Simulation summary

Calculations on CoPdNi₂ (R3m) (under biaxial strain of +2.4% in the (0001) plane) with HISS yield a volume of 13.5 Å³/atom.
With PET-OMat-S (machine-learned potential), we obtain for CrZrCN (R3m) (remark: not the ground state) a volume of 10.8 Å³/atom.
With DFT-LDA, we obtain for silver tetracyanoborate (P4̄3m) (-2% axial strain in the [001] direction) a volume of 17.9 Å³/atom.
With PET-MAD-S 1.6 (machine-learned potential), we obtain for Be₂Pb₃S₃Se₂ (R3̄m) a volume of 21.2 Å³/atom.
Calculations on CuAuZnSnSe₄ (I4̄) with TPSSh yield a volume of 24.8 Å³/atom.
Calculations on In₂GaAlP₄ (Cm) with DFT-LDA yield a volume of 22.3 Å³/atom.
Calculations on YZnGa (P6₃mc) (at 8 GPa) with r2SCAN meta-GGA yield a volume of 18.3 Å³/atom.
With vdW-DF-cx, we obtain for AgNiZn₂ (P4/mmm) a volume of 13.5 Å³/atom.
In the lab, YCu2In (Fm-3m) shows a volume of 17.98 Å³/atom (diffraction). Calculations on Heusler YCu2In (Fm-3m) with LDA+SOC yield a volume of 16.9 Å³/atom.
Experiment gives unstrained BiVO4 (Pbcn) a volume of 13.51 Å³/atom (diffraction). With PET-OMAD-S+D3(BJ) (machine-learned potential), we obtain for tetragonal scheelite bismuth vanadate (under biaxial strain of +1.5% in the (110) plane) a volume of 12.5 Å³/atom.
With HSE06 hybrid DFT, we obtain for NaZnAs (P6̄m2) a volume of 23.0 Å³/atom.
With GGA-PBEsol, we obtain for Pb₄S₃Te (Cmmm) a volume of 27.6 Å³/atom.
With r²SCAN+D3(BJ)-ATM, we obtain for Sr₃Sc₂O₅S (P4/mmm) a volume of 16.1 Å³/atom.
With HSE06 hybrid DFT, we obtain for Ba₃Ca₃Bi₂SbH₃ (R32) a volume of 29.2 Å³/atom.
Calculations on Li4Ag3AuS4 (C2/m) with r2SCAN meta-GGA yield a volume of 19.1 Å³/atom.
With r²SCAN+rVV10, we obtain for Ag3TiF7 (R3m) (+1% uniaxial strain along [11-20]) a volume of 13.0 Å³/atom.
Calculations on Al₅P₃As₂ (I4̄m2) with r2SCAN meta-GGA yield a volume of 21.5 Å³/atom.
Calculations on BaPtP (P6̄m2) with MS0 yield a volume of 24.1 Å³/atom.
With r2SCAN meta-GGA, we obtain for Au₂AgPd₃In₂ (C222) a volume of 17.1 Å³/atom.
With SOGGA, we obtain for CdGeAsP (I2₁2₁2₁) a volume of 23.3 Å³/atom.
Calculations on AgCuSn2 (P4/mmm) with r2SCAN meta-GGA yield a volume of 20.1 Å³/atom.
Calculations on Al₅InSbAs₅ (Cm) with HSE06 hybrid DFT yield a volume of 25.5 Å³/atom.
With r2SCAN meta-GGA, we obtain for CrMn₂Ga (Fm3̄m) (under biaxial strain of +2.4% in the (001) plane) (remark: doubtful: the run may have ended in a false, metastable or unconverged electronic or spin state) a volume of 15.4 Å³/atom.
With r2SCAN meta-GGA, we obtain for SrTiSi₂O₇ (Cmcm) (-0.75% axial strain in the [001] direction) a volume of 12.4 Å³/atom.